1. Tl4PuS4 (space group C2/m): r2SCAN+rVV10 calculated smallest direct gap 0.62 eV, calculated band gap with SOC 0.39 eV
2. C14H20O2 (space group P2_1/c): r2SCAN+rVV10 calculated smallest direct gap 1.77 eV
3. Li2MnGeBr6 (space group R3): HSE06 hybrid DFT calculated smallest direct gap 3.93 eV
4. InAlS2 (space group C2/c): HSE06 hybrid DFT calculated smallest direct gap 1.17 eV, calculated band gap with SOC 0.92 eV
5. K2ZnBr3Cl (space group P21/m): HSE06 hybrid DFT calculated smallest direct gap 5.08 eV, calculated band gap with SOC 5.02 eV
6. KCuO (space group I4/mmm): HSE06 hybrid DFT calculated smallest direct gap 2.92 eV, calculated band gap with SOC 2.89 eV
7. C9H6Cu3O9 (space group P21/m): HSE06 hybrid DFT calculated smallest direct gap 3.97 eV
8. La2P3N7 (space group C2/c): HSE06 hybrid DFT calculated smallest direct gap 4.20 eV, calculated band gap with SOC 3.96 eV
9. RbZnSbCl6 (space group P312): HSE06 hybrid DFT calculated smallest direct gap 4.31 eV, calculated band gap with SOC 4.02 eV, calculated smallest same-k valence-to-conduction gap with SOC 4.02 eV
10. mullite-type NdMn2O5: HSE06 hybrid DFT (remark: 4f levels left out) calculated smallest direct gap 3.14 eV
11. MnGaAm2O6 (space group P2_1/c): r2SCAN+U calculated smallest direct gap 0.43 eV, calculated band gap with SOC 0.19 eV
12. Sr2AuSb (space group Fm-3m): r2SCAN+rVV10 calculated smallest direct gap 1.04 eV, calculated band gap with SOC 0.65 eV
13. GaTaOBr4 (space group C2): r2SCAN+rVV10 calculated smallest direct gap 1.84 eV, calculated band gap with SOC 1.41 eV
14. CoVAsO6 (space group P-31c): HSE06 hybrid DFT calculated smallest direct gap 2.27 eV
15. α-cristobalite beryllium difluoride (space group P4_12_12): HSE06 hybrid DFT calculated smallest direct gap 10.67 eV, calculated band gap with SOC 10.67 eV
16. open-framework elemental silicon (Si24): HSE06 hybrid DFT calculated smallest direct gap 1.09 eV, calculated band gap with SOC 1.02 eV; vs expt.: smallest direct gap 1.39 eV (powder, optical absorption edge), band gap 1.3 eV (Si24, orthorhombic, direct, approximate value)